{"compound": "Rh2PtCoAl4", "space_group": "R-3m", "method": "hybrid DFT (HSE06)", "atomic volume [Å^3/atom]": 13.2}
{"compound": "Rb2MgSiTe4", "space_group": "I-42m", "method": "MACE-MPA-0 (machine-learned potential)", "remark": "without LO-TO splitting", "highest Γ-point phonon frequency [1/cm]": 339}
{"compound": "H2Cd2O3", "space_group": "P-3m1", "method": "rVV10", "ΔH_f [eV atom⁻¹]": -1.12}
{"compound": "Cs2AuF", "space_group": "Cmcm", "method": "DD-r2SCANH", "calculated bandgap energy [eV]": 1.12}
{"compound": "ordered Si0.5Ge0.5", "space_group": "P-4m2", "system": "+3% [100] uniaxial strain, lateral dimensions fixed", "method": "hybrid DFT (HSE06)", "calculated bandgap energy [eV]": 0.82, "experiment": "Si0.5Ge0.5 (alloy, amorphous): optical gap 1.43 eV (film, hydrogenated a-Si,Ge:H, about 50 at.% Ge, magnetron sputtered, Tauc plot)"}
{"compound": "ScTi2Zn6", "space_group": "P6/mmm", "method": "TM", "ΔH_f [eV atom⁻¹]": -0.24}
{"compound": "NaLiCdO2", "space_group": "C2/m", "system": "under biaxial strain of +1.5% in the (001) plane", "method": "r2SCAN+D3(BJ)", "calculated lowest direct bandgap [eV]": 1.539}
{"compound": "AuBO2", "space_group": "I-42d", "method": "MACE-MPA-0 (machine-learned potential)", "atomic volume [Å^3/atom]": 10.2}
{"compound": "VRhSb", "space_group": "F-43m", "system": "under 2.5 GPa", "method": "DFT (r2SCAN)", "lowest optical-branch frequency at the BZ center (negative for an imaginary mode) [1/cm]": 206.5}
{"compound": "MgCd3Hg2Te6", "space_group": "P3m1", "system": "+3.6% uniaxial strain along [1-100]", "method": "r2SCAN+D4", "calculated lowest direct bandgap [eV]": 0.352}
{"compound": "BaAu2Te2", "space_group": "I4/mmm", "method": "hybrid DFT (HSE06)", "atomic volume [Å^3/atom]": 28.6}
{"compound": "zinc aluminate spinel", "space_group": "Fd-3m", "system": "-2.25% uniaxial deformation along [111]", "method": "mBEEF", "atomic volume [Å^3/atom]": 9.3, "experiment": "unstrained ZnAl2O4 (Fd-3m): volume 9.46 Å³/atom (diffraction)"}
{"compound": "Ga4N3P", "space_group": "Pm", "method": "DFT (LDA)", "remark": "doubtful: it includes the strain energy of another functional's geometry", "ΔH_f [eV atom⁻¹]": -0.61}
{"compound": "Hf2Cr3Mn", "space_group": "R-3m", "method": "optPBE-vdW", "density of states N(E) averaged over approximately E_F ± 0.2 eV [states/eV per atom]": 0.734}
{"compound": "Na2BaSrSb2", "space_group": "P-4m2", "method": "hybrid DFT (HSE06)", "density ρ [g/cm³]": 3.636, "average nearest-neighbor distance [Å]": 3.352, "lattice parameter a [Å]": 5.498, "unit-cell edge length c [Å]": 7.774, "average of the 8 shortest interatomic distances from the Sb site [Å]": 3.367}
{"compound": "Sn2TiS3Se3", "space_group": "R3", "method": "hybrid DFT (HSE06)", "calculated lowest direct bandgap [eV]": 1.236}